Q: What does rev-vdW-DF2 give for Cs3RbI4 in Im-3m, No. 229?
A: The volume is 46.6 Å³/atom.

Task: estimate the r2SCAN result for Cd2GeSe4 in Aem2.
Answer: volume 27.3 Å³/atom

Q: What does r2SCAN give for BaPtTeS6 in P312, No. 149?
A: The volume is 26.5 Å³/atom.

Q: What does PET-MAD-S 1.6 (machine-learned potential) give for La5SbBi4 in I4/m, No. 87 (uniaxial strain ε = +1% along [001])?
A: The volume is 36.8 Å³/atom.

Task: estimate the PBEsol result for Ba2MnSe4 in Fmmm, No. 69 (uniaxial strain ε = -2% along [100]) (remark: not the ground state).
Answer: volume 26.5 Å³/atom

Q: What does PBEsol give for BaYTi2O6 in P4/mmm, No. 123?
A: The volume is 11.9 Å³/atom.

Task: estimate the rev-vdW-DF2 result for TaW3Se8 in Imm2, No. 44.
Answer: volume 20.9 Å³/atom

Task: estimate the r2SCAN+D3(BJ) result for 4Hb-TaS2 (uniaxial strain ε = +1.5% along [1-100]).
Answer: volume 19.4 Å³/atom
In experiments on unstrained TaS2 (Fmm2), the volume is 35.06 Å³/atom (diffraction).

Task: estimate the LAK result for Ba3Lu2S6 in I4/mmm.
Answer: volume 30.1 Å³/atom

Task: estimate the MACE-MPA-0 (machine-learned potential) result for Ag10Au2In3Bi in Pmmm, No. 47.
Answer: volume 19.6 Å³/atom

Task: estimate the rVV10 result for C14H14N4O4 in P-1, No. 2 (at 1 GPa).
Answer: volume 8.7 Å³/atom
Experimentally, C14H14N4O4 (P-1) at ambient pressure has a volume of 9.93 Å³/atom (298 K, diffraction).

Q: What does LDA give for L12 ScIr3 in Pm-3m (at 2 GPa)?
A: The volume is 14.4 Å³/atom.